SevenNet-l3i5 (machine-learned potential) run on V2Cu5Pd [P-4m2] finished: ΔEf = 0.1 eV per atom
HSE06+D3 run on C4H4N8O2 [P21/c], +1.2% uniaxial strain along [001] finished: V/N = 10 A^3/atom [observed: unstrained C4H4N8O2 (P21/c): volume 10.03 Å³/atom (153 K, diffraction)]
MACE-MPA-0 (machine-learned potential) run on Mg2PN3 [Cmc21], +2.4% biaxial strain in (100), no Poisson relaxation finished: elastic strain energy = 12.82 meV per atom, average in-plane stress (tensile positive) = 7.428 GPa
PBEsol run on Ti (titanium) [Im-3m] finished: near-Fermi-level density of states (DOS, window half-width ≈ 0.2 eV) = 2.158 states/eV per atom, average vF = 3.111 10⁵ m/s
PBEsol run on Li3N [P6/mmm] (remark: without LO-TO splitting) finished: highest-frequency Γ mode without LO–TO splitting = 680 cm⁻¹
PET-OMat-S (machine-learned potential) run on Ag3ZrSe4 [Pmm2] finished: V/N = 28 A^3/atom
PBEsol run on NaScPb2O6 [R3] (remark: doubtful) finished: average high-frequency dielectric constant = 6.381, orientationally averaged refractive index in the long-wavelength limit = 2.526
r2SCAN+SOC run on Ce2Ru2Al2C [C2/m], under uniaxial strain of -1.5% in the [100] direction finished: total magnetic moment per atom = 0.2 μB/atom
HSEsol run on RhSbS [Pmn21] finished: calculated minimum direct band gap = 1.466 eV
HSE06 run on ZrMo3Se2Te6 [P3m1], constrained to the TiMo3Se2Te6 lattice finished: calculated bandgap energy = 0.0 eV
r2SCAN run on WNb2Ge2Si4 [C2/m] finished: V/N = 15 A^3/atom
MACE-MPA-0 (machine-learned potential) run on Ca2MnBiO6 [C2/m] finished: V/N = 13 A^3/atom
MACE-MPA-0 (machine-learned potential) run on Sn2Cd3Hg3Se2Te6 [P1] finished: V/N = 34 A^3/atom
PBEsol+DMFT run on CaFeOSe [P21] finished: maximum long-time d-shell magnetic moment in the paramagnetic phase = 3.797 Bohr magnetons, largest instantaneous d-shell magnetic moment = 3.826 Bohr magnetons
r2SCAN+SOC run on Cu4AlInS6 [Cm], under uniaxial strain of +1% in the [001] direction finished: near-Fermi-level density of states (DOS, window half-width ≈ 0.4 eV) = 0.526 states/eV per atom
PET-OMat-S (machine-learned potential) run on TiCu2Al [P63/mmc] finished: elastic constant C44 = 63.01 GPa, VRH Poisson's ratio = 0.272, polycrystalline P-wave velocity = 6.106 km/s, polycrystalline transverse sound velocity = 3.417 km/s, θD^el = 468.5 K
r2SCAN run on B5N3As2 [Cm], +2% biaxial strain in (001), no Poisson relaxation finished: calculated minimum direct band gap = 0.730 eV
r2SCAN run on Zr3Ti3CoSeS [P-6] finished: elastic constant C33 = 237.6 GPa, elastic constant C44 = 100.7 GPa, VRH Poisson's ratio = 0.263, polycrystalline P-wave velocity = 6.243 km/s, polycrystalline transverse sound velocity = 3.538 km/s, θD^el = 458.0 K
PET-OMAD-S (machine-learned potential) run on ordered ScTe0.5S0.5 [P4/mmm] finished: polycrystalline shear modulus in the Voigt-Reuss-Hill approximation = 40.50 GPa, Hill Young's modulus EH = 105.1 GPa, elastic constant C11 = 140.2 GPa, elastic constant C12 = 95.13 GPa, elastic constant C13 = 23.21 GPa, elastic constant C33 = 213.7 GPa
optB88-vdW run on K2VBr6 [Fm-3m], magnetic ordering: ferromagnetic finished: near-Fermi-level density of states (DOS, window half-width ≈ 0.4 eV) = 0.448 states/eV per atom, spin polarization around the Fermi energy = 95.23 %, maximum local spin moment = 1.078 Bohr magnetons
revTPSS run on Ac2HfN2S2 [I4/mmm] finished: V/N = 20 A^3/atom
PET-OMAD-S (machine-learned potential) run on PbCd2Se2Te [P3m1] finished: V/N = 26 A^3/atom
PET-OMAD-S (machine-learned potential) run on ordered LaAs0.5Sb0.5 [Fd-3m] finished: polycrystalline transverse sound velocity = 2.302 km/s, θD^el = 242.5 K
GW (G0W0 from PBE) run on Ba2SnTiO6 [Fm-3m], under uniaxial strain of -3% in the [110] direction finished: calculated minimum direct band gap = 4.839 eV
r2SCAN run on BeHgZn3Se5 [Imm2] finished: V/N = 23 A^3/atom
LDA run on HfBi2 [Pnma] finished: near-Fermi-level density of states (DOS, window half-width ≈ 0.4 eV) = 0.341 states/eV per atom
vdW-DF-cx run on SnZnTe2 [P63mc] (remark: doubtful: the gap is so narrow that the bands may be inverted) finished: CBM effective mass = 0.28 m_0
HISS run on Cr3Se4 [P-1] finished: maximum local spin moment = 3.357 Bohr magnetons [observed: Cr3Se4 (C2/m): ordered moment 4 μB (for Cr, 4.2 K, Cr I site)]
r2SCAN run on Tl2Ga2Se3S [Fmm2] finished: V/N = 26 A^3/atom
r2SCAN run on ordered Ge0.5Sn0.5Te [P4/mmm] finished: bulk modulus = 48 GPa
r2SCAN run on Sc3Ni2Ag [P4/mmm] finished: V/N = 17 A^3/atom
r2SCAN run on MgMnO3 [Cmcm], constrained to the MgVO3 lattice finished: ⟨dNN⟩ = 1.822 angstrom, avg. 1NN shell distance (Mn site) = 1.697 angstrom